Calculated properties

According to r2SCAN, Zr substituting for Hf in HfMoCN (P3m1) (1 in 9) has a ΔE_sub of 0.04 eV.
According to LDA, rhombohedral CdHgSTe(11-20) surface (R3m, rhombohedral) (film 8.7 angstroms in thickness) (remark: doubtful: it includes the strain energy of another functional's geometry) has a surface formation energy of 0.27 J/m2.
At the PBEsol level, trigonal In₂AsSb(11-20) surface (P3m1, trigonal) (film 6.7 angstroms in thickness) shows a computed VBM–CBM gap of 0.69 eV. As measured, InAs0.50Sb0.50 (alloy, zinc blende, F-43m) has a band gap of 0.11 eV (film, 5 K, magneto-infrared transmission).
According to PET-MAD-S 1.6 (machine-learned potential), SrLa2In (Fm-3m) (remark: doubtful: the cell and its end members may not have kept one structure) has an energy of mixing ΔE_mix (reference states: Sr₃In and La₃In, both in space group Fm-3m) of 49.18 meV/atom.
According to MACE-MPA-0 (machine-learned potential), Al2In2Sb3N (Cmm2) has a ΔHf of -0.11 eV per atom.
At the r2SCAN+D3(BJ) level, Ga3AlAs3Sb (Pmm2) shows a computed VBM–CBM gap of 0.79 eV.
At the EAM (force field) level, monoclinic Co₂Cu (P2/m, monoclinic) (remark: without LO-TO splitting) shows a highest phonon wavenumber at q = 0 (without LO–TO splitting) of 307 cm-1.
At the PET-MAD-S 1.6 (machine-learned potential) level, NbWGe2Si2 (C2/m) shows a G_VRH of 144.5 GPa, a Young's modulus E in the Hill approximation of 334.8 GPa, a Poisson's ratio (Hill) of 0.158, a polycrystalline longitudinal sound velocity of 6.300 km/s, a shear sound speed (polycrystalline) of 4.014 km/s and a ΘD (elastic) of 535.6 K.
At the LDA level, the (11-20) surface of IrAl3 (P63/mmc) (10.7 Å film) shows a density of states within about 0.2 eV of the Fermi energy of 0.225 states/eV per atom.
According to vdW-DF-cx, the (11-20) surface of Al2PAs (R3m) (3.9 Å film) has a valence band maximum below the vacuum level of 5.71 eV.
According to PBEsol, HfCoNiSi2 (C2/m) has a unit-cell parameter a of 10.30 Å, a lattice parameter b of 3.690 Å and a c-axis length of 7.381 Å.
According to PBE, rhombohedral NbSiC₂ (R3m, rhombohedral) has a lowest zone-center optical phonon frequency (negative if imaginary) of 140.7 cm-1.